## wurtzite InAs (No. 186)
LDA results
atomic volume: 27.2 Å3/atom
measured: InAs (F-43m): volume 27.79 Å³/atom (diffraction)

## SrTi3O6 (P4/mmm)
PBEsol results
Fermi-level density of states: 0.451 states/eV per atom
DOS spin polarization near E_F: 74.69 %
max. atomic spin moment m_s: 1.416 μ_B

## Mn7NaO7F (No. 156), -0.8% uniaxial deformation along [0001]
PBEsol results
remark: not the ground state
net magnetization: 2.19 μB per atom

## LiCu2F5 (Cmcm), -1.2% uniaxial strain along [001]
MACE-MPA-0 (machine-learned potential) results
strain-induced change in total energy: 0.445 meV per atom
tension-positive uniaxial stress: -0.940 GPa

## InY3N4 (No. 166)
vdW-DF-cx results
atomic volume: 14.1 Å3/atom

## SrTiO3 (P4mm)
SCAN results
computed smallest valence-to-conduction band gap at the same k-point: 2.857 eV
measured: SrTiO3 (cubic perovskite, Pm-3m): smallest direct gap 3.77 eV (single crystal, 300 K, spectroscopic ellipsometry)

## SnSiO4 (No. 4), +2.4% uniaxial deformation along [100]
rigid-ion Morse (force field) results
remark: doubtful: it relaxed to a cell whose proportions differ from the given one's by over 8%
strain-induced change in total energy: 0.973 meV per atom
tension-positive uniaxial stress: 0.821 GPa

## BiZrBaNaO6 (No. 216)
PBEsol results
atomic volume: 14.4 Å3/atom

## NiCdCu3Se4 (No. 215)
PBE results
remark: doubtful
atomic volume: 21.7 Å3/atom

## Mo2W2Se3Te5 (No. 6), under biaxial strain of -0.75% in the (001) plane
r2SCAN+D3(BJ) results
longest Mo–X distance (X = first-shell neighbor): 2.839 angstrom
strain component in the direction normal to (001): 0.858 %

## PbBrI (No. 216), pressurized to 4 GPa
GLLB-SC results
computed smallest valence-to-conduction band gap at the same k-point: 4.224 eV

## NiRuSi4 (No. 123)
MACE-MPA-0 (machine-learned potential) results
remark: doubtful: it relaxed to a cell whose proportions differ from the given one's by over 8%
B_0: 168 GPa